DFT results

- MgHfTiRu3 (P3m1): r²SCAN formation energy -0.5 eV/atom
- Ti7V2Sn2C8 (#164): r²SCAN theoretical bandgap energy 0.0 eV
- indium (#164), nonmagnetic calculation: r²SCAN+rVV10 volume per atom 26 Å3/atom; vs experiment: In (I4/mmm): volume 26.02 Å³/atom (diffraction)
- Gd16Ga8O35 (#1): r²SCAN volumetric mass density 6.91 g/cc, energy above the convex hull of competing phases 43 meV atom⁻¹, cohesive energy per atom 6.33 eV/atom
- Sc2Ge3O9 (R-3c): HSE06 theoretical direct gap Eg^dir 3.61 eV, bandgap calculated with spin–orbit coupling (SOC) 3.57 eV, volumetric mass density 4.59 g/cc, energy above the convex hull of competing phases 271 meV atom⁻¹
- Bi7SnSi5O20(AsO4) (#1): derived from HSE06, and from the study of self-trapping (r²SCAN, with the carrier's self-interaction removed), with any spin-orbit correction theoretical band gap (including any spin-orbit correction) minus the self-trapped hole level depth 1.21 eV
- (01-12)-oriented tungsten difluoride dioxide surface (#161): r²SCAN+rVV10 surface formation energy 0.6 J m⁻²
- (001)-oriented W10Ge10Si9 surface (#81), slab: large: RPBE DFT (RPBE) adsorption energy for H* -0.15 eV, DFT (RPBE) adsorption energy for Cl* -0.71 eV, hydrogen adsorption energy minus chlorine adsorption energy calculated with the RPBE functional 0.56 eV
- (10-12)-oriented Ho2ScHfRe6Os2 surface (#156): r²SCAN surface formation energy 2.6 J m⁻²
- NaZr2CH2 (#164): r²SCAN+rVV10 formation energy -0.6 eV/atom
- V2O5 (Pnma): HSE06+D3 magnetic moment 0.0 μB per atom
- (0001)-oriented Ta5Au4C3 surface (#166): r²SCAN (remark: on the first side of (0001), next to Au) r2SCAN H2O(g) dissociative chemisorption barrier 1.29 eV, H2O dissociation barrier relative to the adsorbed molecule at the r2SCAN level 1.58 eV, H2O dissociation TS energy (r2SCAN) 1.29 eV, DFT-r2SCAN energy of side-by-side H2O dissociation products 0.78 eV
- Li5Zn2N3 (#166), elements: metals: r²SCAN minimum site-exchange energy of two unlike atoms 0.22 eV
- Ag7CmV7MoO8F32 (#1): r²SCAN volumetric mass density 4.96 g/cc, energy above the convex hull of competing phases 26 meV atom⁻¹, cohesive energy per atom 4.60 eV/atom
- Hf2TiS6 (#164): r²SCAN+D4 bulk modulus 35 GPa
- YGe3 (#193): r²SCAN formation energy -0.4 eV/atom
- V2ZnN (#194): r²SCAN volumetric mass density 6.48 g/cc, energy above the convex hull of competing phases 63 meV atom⁻¹, cohesive energy per atom 4.65 eV/atom, Fermi-level density of states 0.45 per eV per atom
- Cs4Ta7Se14 (#176): r²SCAN volume per atom 28 Å3/atom
- Ir3OsSb3Te2S3 (#146), neutral Sb vacancy: r²SCAN+rVV10 vacancy-induced change in total magnetic moment 1 Bohr magnetons
- Sr15Ti16SnO48 (#146): HSE06 bandgap calculated with spin–orbit coupling (SOC) 2.88 eV, volumetric mass density 5.16 g/cc, energy above the convex hull of competing phases 11 meV atom⁻¹
- (230)-oriented cesium tetrathioantimonate surface (#62): r²SCAN+rVV10 (remark: perhaps lowered by a distortion) surface formation energy 0.3 J m⁻²
- (0001)-oriented Nb16CuGe4C8Se8 surface (#160): the study of adsorption in HSE06+D4 (starting from r²SCAN's structures) ΔE_ads of O (HSE06-D4) 2.70 eV
- (001)-oriented phosphorus trioxide surface (#11): r²SCAN+rVV10 surface formation energy 0.1 J m⁻²
- FeRhSn (#216): r²SCAN bulk modulus 138 GPa
- FeCo2 (#69): r²SCAN modulus of elasticity in shear 111 GPa, tensile modulus 281 GPa
- Si2O3Cl2 (#199): HSE06 theoretical direct gap Eg^dir 7.41 eV
- SbS2 (#12): r²SCAN+rVV10 formation energy -0.3 eV/atom
- K2La2Zn13 (#166): r²SCAN+rVV10 magnetic moment 0.0 μB per atom
- CoCu10Si (I4/mmm): r²SCAN bulk modulus 166 GPa
- (021)-oriented LaPtGa2 surface (#63): r²SCAN vacuum work function 3.3 eV
- hexagonal yttrium indium oxide (#185): r²SCAN formation energy -2.9 eV/atom
- (310)-oriented In4SnBi4 surface (#87): r²SCAN+rVV10 (remark: perhaps lowered by a distortion) surface formation energy 0.4 J m⁻²